First-principles data

compound, symmetry, system, experimental value, theory, result
CsCl-type KH, Pm-3m, +1.2% biaxial strain in the (001) plane, unstrained KH (Fm-3m): volume = 23.15 Å³/atom (diffraction), HSE06 hybrid DFT, V/N 20 Å3/atom
tetragonal ordered Mg0.5Zn0.5O, No. 123, uniaxially strained by +0.5% along [110], -, rigid-ion Morse (force field), energy relative to the unstrained structure 0.172 meV/atom; axial stress under uniaxial loading (tensile positive) 1.176 GPa
trigonal intermetallic CaScAu2Ga2, No. 164, 4 GPa, -, HSE06 hybrid DFT, lowest ω_opt(Γ) (< 0 if imaginary) 71.40 cm-1
tetragonal intermetallic Hf3Ta5V4, No. 107, -, -, DFT (PBEsol), E_f 0.1 eV per atom